Within rVV10, tetragonal HgCdC4N4S4 (I-4) is found to have a theoretical direct band gap of 2.507 eV. Experimentally, it has a band gap of 3.27 eV.
triclinic AuAgBr2Cl2 (P-1) was studied in r²SCANh (remark: doubtful: it includes the strain energy of another functional's geometry), where its AgAuCl4–AgAuBr4 mixing energy (C2/c endmembers as reference) equals 2.737 meV atom⁻¹.
Ti6IrPd (I4/mmm) was studied in DFT-r2SCAN, where its volume equals 16.0 Å3/atom.
tetragonal IrNbTa2 (P42/mmc) was studied in DFT-HSE06, where its DOS near E_F (about ±0.2 eV) equals 0.306 states/eV per atom.
Within B3LYP, trigonal TiCdTeO6 (P312) is found to have a C33 of 130.3 GPa, a C44 of 30.36 GPa, a ν_H of 0.324, a polycrystalline P-wave velocity of 5.702 km s⁻¹, a S-wave velocity of the polycrystalline material of 2.906 km s⁻¹ and a Debye temperature Θ_D from the average sound velocity of 415.5 K.
Within DFT-HSE06, Au3Zn (I4/mmm) (remark: without LO-TO splitting) is found to have a highest optical phonon frequency at Γ of 142 1/cm.
Within r²SCAN+D3(BJ), triclinic C4F12P2 (P-1) (remark: doubtful) is found to have a volume of 13.4 Å3/atom.
Within DFT-PBEsol, Mg2TiCu (I4/mmm) is found to have a minimum optical phonon frequency ω_min at the Γ point (imaginary modes negative) of 79.37 1/cm, a phonon-limited basal-plane resistivity at room temperature of 37.05 μΩ·cm, a phonon-induced electrical resistivity in the c direction at room temperature of 46.89 μΩ·cm, a λ of 0.330 and a mean free path of electrons at room temperature of 6.069 nm.
Within PBEsol+D3, tetragonal BiCu3S4 (I-42m) is found to have a DOS near E_F (about ±0.2 eV) of 0.613 states/eV per atom.
Within DFT-PBEsol, tetragonal In3LiP2Se2 (P-4m2) is found to have a minimum optical phonon frequency ω_min at the Γ point (imaginary modes negative) of 46.66 1/cm.
monoclinic Na2K2SiO4 (C2/m) was studied in SCAN (remark: doubtful), where its orientationally averaged effective hole mass (harmonic average) equals 1.051 m0.
monoclinic SnCaNa2STe3 (Cm) was studied in PET-OMat-S (machine-learned potential), where its K_0 equals 21 GPa.
MoSi2-type AlAu2 (-0.5% (001) biaxial strain) was studied in EAM (force field), where its minimum optical phonon frequency ω_min at the Γ point (imaginary modes negative) equals 95.78 1/cm.
Within DFT-PBEsol, CoAl (R-3m) is found to have a K_0 of 194 GPa. Experiment gives CoAl (CsCl type, Pm-3m) a bulk modulus of 162 GPa.
Within MACE-MPA-0 (machine-learned potential), CsRbK2Au2Sb2 (Pm) is found to have a volume of 38.1 Å3/atom.
trigonal ThK2Br6 (P-31m) (uniaxial strain ε = -2% along [11-20]) was studied in PET-OMat-S+D3(BJ) (machine-learned potential), where its volume equals 39.1 Å3/atom.
Within HISS, tetragonal NbAs (P4/nmm) is found to have a minimum optical phonon frequency ω_min at the Γ point (imaginary modes negative) of 112.5 1/cm.
hexagonal ZnPtLa (P-6m2) was studied in PET-OMat-S (machine-learned potential) (remark: without LO-TO splitting), where its highest optical phonon frequency at Γ equals 189 1/cm.
Within DFT-HSE06, orthorhombic Ge2N2O (Cmc21) (uniaxial strain ε = +2% along [010]) is found to have a theoretical bandgap of 4.41 eV.
Within DFT-HSE06, RhSn2 (I4/mcm) is found to have a DOS near E_F (about ±0.2 eV) of 0.298 states/eV per atom.
tetragonal AlMnSi (P4/nmm) was studied in SevenNet-l3i5 (machine-learned potential) (remark: doubtful: it relaxed to a cell whose proportions differ from the given one's by over 8%), where its volume equals 14.0 Å3/atom.
lonsdaleite Ge (uniaxial strain ε = -1% along [1-100]) was studied in Tersoff (force field), where its E_strained − E_unstrained equals 1.020 meV atom⁻¹ and its σ (uniaxial, tension positive) equals -1.443 GPa.
rhombohedral AlScO3 (R-3c) was studied in DFT (LDA), where its orientationally averaged effective hole mass (harmonic average) equals 0.923 m0.
trigonal Al3Cu2Rh (P-3m1) was studied in mBEEF, where its E_f equals -0.66 eV atom⁻¹.